Simulation summary

* half-Heusler ScPtSb: r2SCAN lattice constant a 6.357 Å [experimental value: a = 6.312 Å (powder)]
* cubic HfMnCoNi (F-43m), point defect Fe_{Co}, 12.5% Fe-doped: LDA lattice constant a 5.889 Å, mean distance from the doped site to its 8 nearest neighbours 2.546 Å, change in volume per atom -0.077 %
* rhombohedral ordered HgSe0.5Te0.5 (R3m): r2SCAN lattice constant a 4.521 Å, lattice constant c 22.11 Å, density 7.736 g/cm³, mean distance to the nearest neighbour 2.722 Å, shortest distance between two atoms 2.673 Å
* rhombohedral InSbSeTe2 (R3m): PBE+D3(BJ) lattice constant a 4.222 Å, lattice constant c 28.39 Å, density 6.487 g/cm³, mean distance to the nearest neighbour 2.905 Å, mean spacing of the layers 9.462 Å
* rhombohedral ordered Cd0.5Hg0.5Te (R3m): PBE lattice constant a 4.698 Å, lattice constant c 22.98 Å
* rhombohedral In4SnS8 (stannum indium sulfide) (R3m), point defect P_{S} (next to 2 In and 1 Sn), 1 in every 16 substituted: PBEsol lattice constant a 7.522 Å, lattice constant c 18.50 Å, mean distance from the doped site to its 3 nearest neighbours 2.604 Å, change in volume per atom 0.183 %
* fcc Ca (Fm-3m): PBEsol lattice constant a 5.455 Å, density 1.640 g/cm³, mean distance to the nearest neighbour 3.857 Å, mean distance from Ca to its 12 nearest neighbours 3.857 Å [experimental value: a = 5.57 Å, density = 1.55 g/cm³ (fc cubic, 293 K)]
* trigonal FeCo2 (P-3m1): PBE lattice constant a 2.514 Å, lattice constant c 6.192 Å, density 8.511 g/cm³, mean distance to the nearest neighbour 2.486 Å, shortest distance between two atoms 2.473 Å
* tetragonal V3B2 (P4/mbm), point defect Ti_{V} (6-fold site), 1 in every 18 substituted: r2SCAN lattice constant a 5.725 Å, lattice constant c 3.019 Å, mean distance from the doped site to its 6 nearest neighbours 2.303 Å, change in volume per atom 0.986 %
* A-lanthana, point defect As_{O} (4-fold site), 1 in every 18 substituted: PBE lattice constant a 4.033 Å, lattice constant c 6.260 Å, mean distance from the doped site to its 4 nearest neighbours 2.857 Å, change in volume per atom 6.003 %
* WVS4 (P-6m2), P substituting for S (next to 3 W), 1 in 16: PBE+D3(BJ) lattice constant a 3.156 Å, lattice constant c 11.67 Å, mean distance from the doped site to its 3 nearest neighbours 2.422 Å, change in volume per atom -0.878 %
* ScN (scandium nitride), (001) film, thickness ≈ 11 Å: PBEsol lattice constant a 3.163 Å, mean distance to the nearest neighbour 2.188 Å, height between the outermost atoms 8.846 Å